Simulation summary

Q: What does DFT (PBEsol) give for CuGa4MnSe8 in R3m (+3% biaxial strain in the (0001) plane)?
A: The mean atomic volume is 21.8 Å3/atom.

Q: What does PET-OMat-S (machine-learned potential) give for monoclinic lead magnesium selenide (PbMgSe2) in Cm?
A: The incompressibility is 51 GPa.

Q: What does HSE06+D3(BJ) give for triclinic C23H11F5O2S2 in P-1 (under 2 GPa pressure) (remark: doubtful: the cell isn't fully relaxed; without LO-TO splitting)?
A: The top zone-centre optical mode is 3315 cm-1.

Task: estimate the r2SCAN+D3(BJ) result for trigonal ZrP2O6H2 in P-3m1.
Answer: mean atomic volume 12.3 Å3/atom
Experimentally, it has a volume of 12.89 Å³/atom (diffraction).

Task: estimate the rVV10 result for triclinic C20H13Br2Sb in P-1 (remark: doubtful: it relaxed to a cell whose proportions differ from the given one's by over 8%).
Answer: mean atomic volume 11.8 Å3/atom

Q: What does DFT (PBEsol) give for monoclinic HfAl3C2N2 in C2/m?
A: The mean atomic volume is 10.2 Å3/atom.

Task: estimate the DFT (r2SCAN) result for orthorhombic Hf3Rh intermetallic in Cmcm (lattice parameters set to Ti3Rh values).
Answer: calculated Eg 0.00 eV

Task: estimate the DFT (PBEsol) result for monoclinic lanthanum molybdenum nitride (LaMoN3) in P21/m (-2% isotropic strain within the (001) plane).
Answer: mean atomic volume 16.3 Å3/atom